TiN (titanium nitride), under uniaxial strain of +1.6% in the [111] direction by GGA-PBEsol → atomic volume 9.4 A^3/atom [measured: unstrained TiN (Fm-3m): volume = 9.49 Å³/atom (diffraction)]
Ti2ZrC3 (titanium zirconium carbide) in I4/mmm by GGA-PBEsol → atomic volume 11.0 A^3/atom
hcp Re in P63/mmc, -1.2% biaxial strain in the (0001) plane by GGA-PBEsol → DOS near EF (about ±0.2 eV) 0.743 states/eV per atom, mean carrier speed at the Fermi energy 5.587 10⁵ m/s, orientationally averaged unscreened plasma frequency 8.000 eV, Drude ħω_p (ab-plane component) 7.357 eV, c-axis Drude plasma frequency 9.151 eV, (ρλ)_avg over directions 5.709 10⁻¹⁶ Ω m²
Ir2RhPt in P4mm by PET-MAD-S 1.6 (machine-learned potential) → lowest zone-center optical phonon frequency (negative if imaginary) 83.58 1/cm
CaCrSe4 in I41/amd by PET-OMAD-S (machine-learned potential) → lowest zone-center optical phonon frequency (negative if imaginary) -26.71 1/cm
GeSiC2 in P-6m2, under uniaxial strain of -3% in the [1-100] direction by PBE+D3(BJ) → calculated band-gap energy 1.38 eV
TiAgGa2 intermetallic in P-6m2 by PET-OMat-S (machine-learned potential) → bulk modulus B 94 GPa
HfSiC2 in P-4m2, under uniaxial strain of -3% in the [100] direction by GGA-PBEsol → atomic volume 12.7 A^3/atom